{"compound": "LiCa4Al3N6", "space_group": "Im-3m, #229", "method": "SevenNet-0 (machine-learned potential)", "volume per atom [Å³ per atom]": 16.1}
{"compound": "K2ZrCl2I4", "space_group": "C2/m, #12", "method": "r2SCAN", "volume per atom [Å³ per atom]": 37.9}
{"compound": "Zn4SeS2Te", "space_group": "I-4, #82", "method": "r2SCAN", "volume per atom [Å³ per atom]": 22.4}
{"compound": "SiTe2", "space_group": "Ibam", "system": "+0.75% biaxial strain in the (001) plane", "method": "vdW-DF3-opt1", "volume per atom [Å³ per atom]": 33.3}
{"compound": "MgSiN2", "space_group": "Cm, #8", "method": "PET-MAD-S 1.6 (machine-learned potential)", "volume per atom [Å³ per atom]": 10.6}
{"compound": "K2CoO2F", "space_group": "P-3m1, #164", "method": "HSE06", "volume per atom [Å³ per atom]": 12.5}
{"compound": "CaRh2Zn2B", "space_group": "P4/mmm, #123", "method": "OFR2", "volume per atom [Å³ per atom]": 15.6}
{"compound": "Zr2W2C3", "space_group": "R-3m", "method": "r2SCAN+rVV10", "volume per atom [Å³ per atom]": 12.6}
{"compound": "BaRaCaSO6", "space_group": "F-43m, #216", "method": "PBEsol", "volume per atom [Å³ per atom]": 13.0}
{"compound": "CdPdAu6", "space_group": "I4/mmm, #139", "method": "HSE06", "volume per atom [Å³ per atom]": 17.4}
{"compound": "Li2MgZnN2", "space_group": "R3m, #160", "method": "r2SCAN", "volume per atom [Å³ per atom]": 9.9}
{"compound": "PtIn6", "space_group": "P4/mmm, #123", "method": "r2SCAN", "volume per atom [Å³ per atom]": 24.5}
{"compound": "MgCd2ZnO4", "space_group": "Amm2", "method": "PBEsol", "volume per atom [Å³ per atom]": 13.8}
{"compound": "BGa3Al4N8", "space_group": "P3m1", "method": "PBEsol", "volume per atom [Å³ per atom]": 10.3}
{"compound": "ordered PbS0.4Se0.6", "space_group": "R3m, #160", "method": "rev-vdW-DF2", "remark": "doubtful: it relaxed to a cell whose proportions differ from the given one's by over 8%", "volume per atom [Å³ per atom]": 37.1}
{"compound": "TiPtAu", "space_group": "P4/nmm, #129", "method": "PBEsol", "volume per atom [Å³ per atom]": 15.8}
{"compound": "Y2InGaN4", "space_group": "Amm2, #38", "method": "PET-MAD-S 1.6 (machine-learned potential)", "volume per atom [Å³ per atom]": 15.8}
{"compound": "cristobalite-type AlPO4", "space_group": "I-4, #82", "method": "N12-SX", "volume per atom [Å³ per atom]": 16.7, "measured": "AlPO4 (P3121): volume = 12.86 Å³/atom (diffraction)"}
{"compound": "InHf2Ti", "space_group": "P4/mmm, #123", "method": "PET-MAD-S 1.6 (machine-learned potential)", "volume per atom [Å³ per atom]": 20.7}
{"compound": "MoAlSb", "space_group": "I4mm, #107", "method": "SG4", "volume per atom [Å³ per atom]": 16.8}
{"compound": "Hf3Pt2", "space_group": "P-3m1, #164", "method": "AM05", "volume per atom [Å³ per atom]": 20.3}
{"compound": "AgZrZn2", "space_group": "Amm2, #38", "method": "BEEF-vdW", "volume per atom [Å³ per atom]": 17.9}
{"compound": "RuPdSi", "space_group": "F-43m, #216", "method": "PBEsol", "volume per atom [Å³ per atom]": 14.6}
{"compound": "Sc2HfCu2", "space_group": "P-3m1", "method": "HSE06", "volume per atom [Å³ per atom]": 19.7}
{"compound": "Nb4Rh4Sn3Sb", "space_group": "P-43m, #215", "system": "-0.5% (111) biaxial strain", "method": "PET-OMat-S (machine-learned potential)", "volume per atom [Å³ per atom]": 19.8}
{"compound": "MgHf2Sn", "space_group": "P4/mmm, #123", "method": "r2SCAN", "volume per atom [Å³ per atom]": 21.1}
{"compound": "MgAu2Al", "space_group": "Cm", "method": "PET-OMAD-S (machine-learned potential)", "volume per atom [Å³ per atom]": 16.7}
{"compound": "Mo2N", "space_group": "R-3m, #166", "method": "LDA", "volume per atom [Å³ per atom]": 11.5, "measured": "Mo2N (I41/amd): volume = 11.76 Å³/atom (diffraction)"}
{"compound": "beta-PbO2", "space_group": "P42/mnm, #136", "method": "PBEsol0", "volume per atom [Å³ per atom]": 13.5, "measured": "volume = 13.88 Å³/atom (diffraction)"}
{"compound": "MgCd3Pd6Si2", "space_group": "R3m, #160", "method": "r2SCAN", "volume per atom [Å³ per atom]": 16.3}
{"compound": "Pb8SSe3Te4", "space_group": "R-3m, #166", "method": "rev-vdW-DF2", "volume per atom [Å³ per atom]": 32.4}
{"compound": "Y2Tl2SSe3", "space_group": "P3m1, #156", "method": "LDA", "volume per atom [Å³ per atom]": 26.0}